Simulation summary

According to SevenNet-0 (machine-learned potential), BaRhAgIn2 (I4mm) (remark: doubtful: it relaxed to a cell whose proportions differ from the given one's by over 8%) has a V/N of 27 Å^3/atom.

According to CHGNet 0.3.0 (machine-learned potential), Ta2NbW2C5 (R-3m) (under 7.5 GPa) has a V/N of 11 Å^3/atom.

According to DFT (PBEsol), Ag5AuSn2 (Amm2) has a V/N of 18 Å^3/atom.

At the DFT (r2SCAN) level, Cd3Zn5S8 (P3m1) shows a V/N of 22 Å^3/atom.

According to MACE-MPA-0+D3(BJ) (machine-learned potential), SnGeO4 (Pmn2_1) has a V/N of 11 Å^3/atom.

At the MACE-MPA-0 (machine-learned potential) level, CaZrTa2O8 (C2) (-0.5% biaxial strain in the (100) plane) shows a V/N of 12 Å^3/atom.

Experiment gives CuRh2O4 (I41/amd) a volume of 10.76 Å³/atom (295 K, diffraction). According to MACE-MPA-0 (machine-learned potential), CuRh2O4 (Fd-3m) has a V/N of 11 Å^3/atom.

At the DFT (PBEsol) level, Au2CuSn3 (C2/m) (uniaxially strained by +1% along [010]) shows a V/N of 21 Å^3/atom.

According to r2SCAN+rVV10, GeSnC2 (R3m) has a V/N of 14 Å^3/atom.

According to DFT (PBEsol), KLi6Sc (R-3m) has a V/N of 27 Å^3/atom.

At the PET-MAD-S 1.6 (machine-learned potential) level, HfMoC (P31m) shows a V/N of 14 Å^3/atom.

Experiment gives LaAlO3 (Pm-3m) at ambient pressure a volume of 11.11 Å³/atom (diffraction). At the PET-OMAD-S (machine-learned potential) level, LaAlO3 (I4/mcm) (at 2 GPa) shows a V/N of 11 Å^3/atom.